compound  symmetry  case  experiment  method  remark  result
Cu4InGa3O8  P-3m1, no. 164  +2% (10-10) biaxial strain  -  GGA-PBEsol  -  lattice parameter c 23.47 Å; density 6.179 g/cm3; average nearest-neighbor distance 1.911 Å; minimum distance from O to its nearest neighbors 1.866 Å; largest O–ligand distance in the first coordination shell 2.050 Å; out-of-plane strain normal to (10-10) -1.751 %
tetradymite-type Sb2SeTe2  -  +3% [11-20] uniaxial strain  unstrained Sb2SeTe2 (rhombohedral tetradymite, R-3m): a = 4.178, c = 29.896 Å (300 K, hexagonal setting, powder XRD)  PBE+D3(BJ)  -  lattice parameter c 28.95 Å; density 6.403 g/cm3; average nearest-neighbor distance 2.986 Å; minimum distance from Te to its nearest neighbors 2.985 Å; largest Te–ligand distance in the first coordination shell 3.002 Å; mean lateral strain ε_lat -0.994 %
δ′-dititanium nitride  -  -0.5% (100) biaxial strain  unstrained Ti2N (I41/amd): a = 4.149, c = 8.786 Å (powder neutron diffraction); unstrained Ti2N (P42/mnm): density = 4.91 g/cm³ (X-ray density)  GGA-PBEsol  -  lattice parameter c 8.736 Å; density 4.945 g/cm3; average nearest-neighbor distance 2.029 Å; minimum distance from N to its nearest neighbors 2.029 Å; largest N–ligand distance in the first coordination shell 2.068 Å; out-of-plane strain normal to (100) 0.273 %
SnO (stannous oxide)  Pmn2_1, no. 31  -2% [001] uniaxial strain  -  PBE+D3(BJ)  doubtful  lattice parameter c 3.834 Å